GaIn2 [Fm-3m] (on the lattice of PtIn2) was studied in WC, where its density of states N(E) averaged over approximately EF ± 0.2 eV equals 0.443 states/eV per atom.
In experiments on ZrN (Fm-3m), the plasma energy is 7.35 eV (film, 295 K, Drude-Lorentz fit to published optical spectra). Within r²SCAN, rock-salt zirconium nitride is found to have a density of states N(E) averaged over approximately EF ± 0.2 eV of 0.324 states/eV per atom, an average electron speed at the Fermi level of 10.47 10⁵ m/s, a directionally averaged bare plasma frequency of 8.908 eV and a bulk resistivity × MFP, directional mean of 6.686 10⁻¹⁶ Ω m².
Within r²SCAN, cubic niobium-tin (+0.5% (001) biaxial strain) is found to have a density of states N(E) averaged over approximately EF ± 0.2 eV of 1.264 states/eV per atom, a strain-induced change in total energy of -1.983 meV atom⁻¹ and a ⟨σ∥⟩ (tension positive) of 0.151 GPa.
AgAl [P-3m1] was studied in LDA, where its density of states N(E) averaged over approximately EF ± 0.2 eV equals 0.307 states/eV per atom.
Within LAK, YAgSb2 [P4/nmm] is found to have a density of states N(E) averaged over approximately EF ± 0.2 eV of 0.260 states/eV per atom.
CaF2-type PtGa2 (shear strain of +3.38% between the [110] and [001] directions) was studied in GGA-PBE, where its density of states N(E) averaged over approximately EF ± 0.2 eV equals 0.420 states/eV per atom, its average electron speed at the Fermi level equals 9.709 10⁵ m/s, its strain-induced change in total energy equals 1.993 meV atom⁻¹ and its σ_shear equals 1.020 GPa.
TaMoC2 [P-3m1] was studied in r²SCAN, where its density of states N(E) averaged over approximately EF ± 0.2 eV equals 0.562 states/eV per atom and its average electron speed at the Fermi level equals 3.979 10⁵ m/s.
Within r²SCAN, HfTaCN [P3m1] is found to have a density of states N(E) averaged over approximately EF ± 0.2 eV of 0.178 states/eV per atom, an average electron speed at the Fermi level of 4.924 10⁵ m/s, a directionally averaged bare plasma frequency of 3.561 eV, an ωp (basal plane) of 2.975 eV, a c-axis Drude plasma frequency of 4.510 eV and a bulk resistivity × MFP, directional mean of 23.00 10⁻¹⁶ Ω m².
Within LDA, AgCuAl [F-43m] is found to have a density of states N(E) averaged over approximately EF ± 0.2 eV of 0.371 states/eV per atom, an average electron speed at the Fermi level of 11.65 10⁵ m/s, a Voigt–Reuss–Hill shear modulus of 10.32 GPa, an E_VRH of 30.04 GPa, a stiffness matrix element C11 of 127.2 GPa and a stiffness matrix element C12 of 102.0 GPa.
As measured, unstrained TiN (Fm-3m) has a plasma energy of 7 eV. rock-salt titanium nitride [Fm-3m] (under uniaxial strain of -3.6% in the [110] direction, other dimensions fixed) was studied in GGA-PBEsol, where its density of states N(E) averaged over approximately EF ± 0.2 eV equals 0.384 states/eV per atom, its average electron speed at the Fermi level equals 7.500 10⁵ m/s, its directionally averaged bare plasma frequency equals 8.144 eV, its bulk resistivity × MFP, directional mean equals 5.835 10⁻¹⁶ Ω m², its strain-induced change in total energy equals 22.33 meV atom⁻¹ and its stress along the uniaxial loading direction (positive for tension) equals -22.51 GPa.
LaB6 [Pm-3m] (at 2.5 GPa) was studied in WC, where its density of states N(E) averaged over approximately EF ± 0.2 eV equals 0.128 states/eV per atom.
CaZn2Sb2 [P-3m1] (+2% (0001) biaxial strain) was studied in r²SCAN (remark: doubtful), where its density of states N(E) averaged over approximately EF ± 0.2 eV equals 0.027 states/eV per atom.